Computed values

PdSn4 (space group Ccce); PET-OMat-S (machine-learned potential); formation energy per atom: -0.24 eV per atom [lab value: formation enthalpy -135 kJ/mol]
EuGaAl2As (space group P3m1), (11-20) surface, 8.5 Å film; GGA-PBEsol; net spin moment: 1.40 μB per atom
Sn2Ge2S4Te3Se, 2D sheet; GGA-PBEsol; electronic DOS in a window of about ±0.4 eV centered on the Fermi energy: 0.419 states/eV per atom
CdZnTe2 (space group P3m1), cadmium-site bismuth, 1 in every 9 substituted; GGA-PBE; cell parameter a: 4.531 Å; c lattice constant: 7.536 Å; mean dopant-site bond length (CN = 4): 3.051 Å; ΔV_atom/V_atom: 2.032 %
MgO (space group Fm-3m), (110) surface, 9.0 Å film; DFT-LDA; ionization potential: 5.03 eV [lab value: MgO (Fm-3m): ionisation energy 9.1 eV (UPS)]
Zn2TiO4 (space group P4_322), titanium-site antimony, 1 in every 4 substituted; GGA-PBEsol (remark: doubtful: the moment doesn't fit the electron count, so bands are partly filled on this k-mesh); M_tot per cell: 0.777 μ_B; largest local spin magnetic moment μ_spin: 0.277 μ_B
In2Si2O7 (space group C2/m), (110) surface, 5.2 Å film; GGA-PBE; ⟨dNN⟩: 1.736 Å; height difference between the highest and lowest nuclei in the film: 4.236 Å; minimum distance between any two atoms: 1.645 Å
PdNiSi2 (space group Pmn21), Co substituting for Pd, 1 in 8; GGA-PBEsol; electronic DOS in a window of about ±0.4 eV centered on the Fermi energy: 0.285 states/eV per atom
In2SeS (space group Cm); PBE+D3(BJ); cell parameter a: 16.54 Å; lattice constant b: 3.961 Å; c lattice constant: 12.32 Å
PdWO4 (space group Cmmm), sheet, 2 layers; rev-vdW-DF2; vacuum work function: 6.69 eV
Al3BN4 (space group P-42m), neutral lithium interstitial, biaxially strained by +2.4% in the (001) plane, supercell of 32 atoms, pure-element chemical potentials; GGA-PBEsol; formation enthalpy: 1.49 eV
zinc-blende AlAs, neutral aluminum vacancy, 54-atom supercell, Al-rich conditions; GGA-PBE (remark: doubtful); formation enthalpy: 3.83 eV
TiNbRu2 (space group P4/mmm), (110) surface, 4.3 Å film; RPBE; calculated energy gap: 0.00 eV
Ti4CN (space group I-4m2), (100) facet, 8.3 Å thick layer; PET-OMAD-S (machine-learned potential); specific surface energy: 1.94 J/m^2
Ga2AlPAs2 (space group I-4m2); GGA-PBEsol; electron effective mass m*: 0.08 mₑ
RhCuAl4 (space group I422); DFT-LDA; electronic DOS in a window of about ±0.4 eV centered on the Fermi energy: 0.425 states/eV per atom